Computed values

formula & symmetry & system & lab value & functional & result \\
\hline
ordered PbS₀.₈Se₀.₂ & R3m & - & - & LDA & mean electron mass 0.57 m_e \\
BaAgP & P6₃/mmc & - & - & PBEsol & lowest optical phonon at the zone centre (negative if imaginary) 69.77 cm⁻¹ \\
Cs₂CaI₃Cl & Immm & - & - & r2SCAN+D3(BJ) & energy of formation -2.2 eV/atom \\
MgAg2SiSe4 & I-4 & - & - & HSE06 & calculated smallest direct gap 2.298 eV; hole mass (harmonic mean over directions) 0.944 m_e \\
GaGeSb & P3̄m1 & - & - & PBEsol & lowest optical phonon at the zone centre (negative if imaginary) 39.76 cm⁻¹ \\
bismuthinite (Bi₂S₃) & - & - & volume = 25.35 Å³/atom (diffraction) & HSE06+D3(BJ) & volume 24 Å³/atom \\
ordered Hf₀.₅Ti₁.₅MoPt & I4mm & (110) in-plane biaxial strain of -1.2% & - & PBEsol & density of states within about 0.2 eV of the Fermi level 0.665 states/eV per atom; energy relative to the unstrained cell 3.840 meV/atom; mean in-plane stress, positive in tension -3.375 GPa \\
Cs2SbOF5 & I4mm & - & - & PBEsol & lowest optical phonon at the zone centre (negative if imaginary) 28.04 cm⁻¹; mean electronic relative permittivity 2.225; long-wavelength refractive index (mean over directions) 1.492; birefringence (extraordinary less ordinary index) 0.013 \\